chalcostibite copper antimony disulphide by DFT (LDA) (remark: doubtful: it includes the strain energy of another functional's geometry) -> enthalpy of formation -0.34 eV atom⁻¹; vs experiment: formation enthalpy -127 kJ/mol (at 298 K, by electromotive force measurements)
InAlSb$_2$ (R3m), under biaxial strain of +1.5% in the (0001) plane by PET-OMAD-S (machine-learned potential) -> E$_{strained}$ − E$_{unstrained}$ 4.395 meV atom⁻¹, mean in-plane stress σ$_∥$ (positive = tensile) 1.474 GPa
ScRhFeCd (F$\bar{4}$3m) by DFT-r2SCAN (remark: doubtful: the run may have ended in a false, metastable or unconverged electronic or spin state) -> lowest optical phonon frequency at Γ (imaginary shown as negative) 83.18 cm-1
SiO2 (Ibam), -2.4% biaxial strain in the (010) plane by DFT-r2SCAN -> lattice constant a 4.733 Å, lattice parameter b 10.87 Å, c lattice constant 8.715 Å, crystallographic density D$_x$ 2.669 g/cc, mean nearest-neighbor separation 1.605 Å, minimum first-shell distance around Si 1.601 Å; vs experiment: unstrained SiO2 (phase not stated): density 2.65 g/cm³ (crystalline)
RuCu$_5$ (R32) by r²SCAN+SOC -> enthalpy of formation 0.21 eV atom⁻¹
LaPt$_3$ (Pm$\bar{3}$m) by DFT-r2SCAN -> electrical resistivity at 300 K 13.4 micro-ohm cm
ordered K0.5Rb1.5PtH2 (P-4m2, No. 115), -2.4% uniaxial strain along [100], other dimensions held by DFT-r2SCAN -> theoretical energy gap 2.15 eV
magnesium selenide (P4/nmm) by MACE-MPA-0+D3(BJ) (machine-learned potential) (remark: doubtful: it relaxed to a cell whose proportions differ from the given one's by over 8%) -> volume 22.4 Å^3/atom
MgHg$_2$Te$_3$ (Imm2), P = 2 GPa by DD-RSH-CAM -> theoretical minimum direct band gap 1.312 eV
CdZn3S3Te (P3m1), at 1 GPa by Stillinger-Weber (force field) -> volume 23.0 Å^3/atom
PbZnSe2 (I-42d) by DFT-PBEsol (remark: doubtful) -> average high-frequency dielectric constant 12.85, mean long-wavelength refractive index 3.585
Ba$_2$SrSeO$_6$ (Fm$\bar{3}$m) by r²SCAN+D3(BJ)-ATM -> enthalpy of formation -2.37 eV atom⁻¹
WRu$_2$Ga (P4/mmm) by DFT-PBEsol -> enthalpy of formation -0.20 eV atom⁻¹
TiSiC$_2$ (P3m1) by DFT-PBEsol -> Debye temperature from elastic constants 685.5 K
CrB-type YGe (Cmcm) by PET-OMAD-S (machine-learned potential) -> lowest optical phonon frequency at Γ (imaginary shown as negative) 100.7 cm-1
GaCl$_2$Br (C2/m), P = 3 GPa by rVV10 (remark: without LO-TO splitting) -> highest-frequency Γ mode without LO–TO splitting 418 cm-1